DFT results

Calculations on a neutral F interstitial in Ba4SrTe5 (R-3m) (30-atom cell) with HSE06 (remark: doubtful: the k-mesh, or the interpolation on it, may be too coarse) yield a calculated widest gap in the density of states around E_F of 2.353 eV.
With GW (G0W0@r2SCAN), we obtain for the Ca_{Cu} defect (site 1 of 5) in triclinic Cu₂WO₄ (No. 2) (on 1 of 8 sublattice sites) a calculated widest gap in the density of states around E_F of 1.054 eV and a calculated highest occupied to lowest unoccupied eigenvalue gap of 0.862 eV. Measurements on undoped Cu2WO4 (P1) find a band gap of 1.97 eV (powder, diffuse reflectance).
Calculations on the Va_{Sr}× defect in monoclinic Sr₂LuNbO₆ (No. 14) (40 atoms per supercell) with DD-RSH-CAM yield a calculated widest gap in the density of states around E_F of 3.681 eV, a calculated highest occupied to lowest unoccupied eigenvalue gap of 1.828 eV, a cell spin magnetic moment of 2 μB and a maximum local spin moment of 0.717 μB.
With r²SCAN, we obtain for Pb substituting for Ag in Cs2AgBiCl6 double perovskite (Fm-3m) (1 in 4) a calculated widest gap in the density of states around E_F of 2.129 eV and a calculated highest occupied to lowest unoccupied eigenvalue gap of 0.000 eV. When undoped Cs2AgBiCl6 (double perovskite, Fm-3m) is measured, the band gap is 2.77 eV.
With HSE06@PBE, we obtain for the Te_{S} defect in hexagonal WMoS₂Se₂ (No. 187) (on 1 of 8 sublattice sites) a calculated widest gap in the density of states around E_F of 1.123 eV and a calculated highest occupied to lowest unoccupied eigenvalue gap of 1.123 eV. Experimentally, WMoS2Se2 (alloy, P63/mmc) has an optical gap of 1.74 eV (nanostructure, UV-Vis absorbance).
Calculations on the Ge_{P} defect in tetragonal Y₂VPO₈ (No. 119) (on 1 of 4 sublattice sites) with r2SCAN+D3(BJ) yield a calculated widest gap in the density of states around E_F of 3.423 eV and a calculated highest occupied to lowest unoccupied eigenvalue gap of 0.095 eV.
With DD-RSH-CAM, we obtain for monoclinic BaWO₄ (No. 15) a calculated widest gap in the density of states around E_F of 8.336 eV and a calculated highest occupied to lowest unoccupied eigenvalue gap of 8.336 eV.
Calculations on the Zn_{Li} defect in monoclinic LiPbBr₃ (No. 11) (on 1 of 6 sublattice sites) with r2SCAN+SOC yield a calculated widest gap in the density of states around E_F of 2.797 eV and a calculated highest occupied to lowest unoccupied eigenvalue gap of 0.000 eV.
Calculations on the Va_{As}× defect in tetragonal Cs₂Sr₂AsBi (No. 99) (24 atoms per supercell) with HSE06 (remark: doubtful) yield a calculated widest gap in the density of states around E_F of 0.654 eV.
Calculations on La substituting for V in zircon-type ScVO4 (I41/amd) (25% La) with mTASK yield a calculated widest gap in the density of states around E_F of 2.599 eV and a calculated highest occupied to lowest unoccupied eigenvalue gap of 2.599 eV. When undoped ScVO4 (I41/amd) is measured, the optical gap is 3.49 eV (77 K, lowest band of the luminescence excitation spectrum).
With HSE06, we obtain for the Va_{S}× defect (2-fold site) in orthorhombic CaSn₂S₄ (No. 40) (28 atoms per supercell) a calculated widest gap in the density of states around E_F of 1.988 eV and a calculated highest occupied to lowest unoccupied eigenvalue gap of 1.988 eV.
With r²SCAN, we obtain for the Va_{S}× defect (next to 4 Zn) in monoclinic Cd₂Zn₃S₃Se₂ (No. 8) (30 atoms per supercell) a calculated widest gap in the density of states around E_F of 1.519 eV and a calculated highest occupied to lowest unoccupied eigenvalue gap of 1.519 eV.
Calculations on the Sb_{Bi}× defect in monoclinic SrZnBiSb (No. 12) (32 atoms per supercell) with B1WC (remark: doubtful) yield a calculated widest gap in the density of states around E_F of 0.270 eV and a calculated highest occupied to lowest unoccupied eigenvalue gap of 0.270 eV.
With PBEsol, we obtain for the Va_{Sb}× defect in rhombohedral YCd₂SbO₆ (No. 146) (40 atoms per supercell) a calculated widest gap in the density of states around E_F of 1.724 eV and a calculated highest occupied to lowest unoccupied eigenvalue gap of 0.000 eV.
With mBJ, we obtain for hexagonal LiSrP (No. 194) a calculated widest gap in the density of states around E_F of 1.979 eV and a calculated highest occupied to lowest unoccupied eigenvalue gap of 1.979 eV.
Calculations on trigonal Ga₂Al₄P₃As₃ (No. 156) with TASK yield a calculated widest gap in the density of states around E_F of 2.076 eV and a calculated highest occupied to lowest unoccupied eigenvalue gap of 2.076 eV.
Calculations on the Se_{O} defect (3-fold site) in orthorhombic CdSnO₃ (No. 62) (8.33% Se doping) with GW (G0W0@PBE) yield a calculated widest gap in the density of states around E_F of 0.941 eV and a calculated highest occupied to lowest unoccupied eigenvalue gap of 0.941 eV. In experiments on undoped CdSnO3 (Pnma), the optical gap is 3.0 eV (at an unstated temperature).
With HSE06, we obtain for triclinic Zn₈AuP₁₅ (No. 1) a calculated widest gap in the density of states around E_F of 0.521 eV and a calculated highest occupied to lowest unoccupied eigenvalue gap of 0.521 eV.
With HSE06, we obtain for tetragonal FeGa₃ (No. 136) a calculated widest gap in the density of states around E_F of 0.960 eV and a calculated highest occupied to lowest unoccupied eigenvalue gap of 0.960 eV.
Calculations on Al substituting for Zn in Zn2SiO5 (Cm) (1 in 8) with DD-RSH-CAM yield a calculated widest gap in the density of states around E_F of 6.524 eV, a calculated highest occupied to lowest unoccupied eigenvalue gap of 6.524 eV, a cell spin magnetic moment of 1 μB and a maximum local spin moment of 0.576 μB.
With HSE06, we obtain for the Sc_{Cu} defect in 2H-CuAlO₂ (on 1 of 8 sublattice sites) a calculated widest gap in the density of states around E_F of 1.451 eV and a calculated highest occupied to lowest unoccupied eigenvalue gap of 0.418 eV.
With PBEsol, we obtain for kieserite-type H₂NiSeO₅ a calculated widest gap in the density of states around E_F of 1.143 eV and a calculated highest occupied to lowest unoccupied eigenvalue gap of 1.143 eV.
With HSE06, we obtain for a neutral O vacancy (next to 1 Ge and 2 Ti) in TiGeO4 (P21212) (24-atom cell) a calculated widest gap in the density of states around E_F of 2.587 eV and a calculated highest occupied to lowest unoccupied eigenvalue gap of 2.587 eV.
With r2SCAN+rVV10, we obtain for orthorhombic MgZn₆O₇ (No. 44) a calculated widest gap in the density of states around E_F of 1.362 eV and a calculated highest occupied to lowest unoccupied eigenvalue gap of 1.362 eV.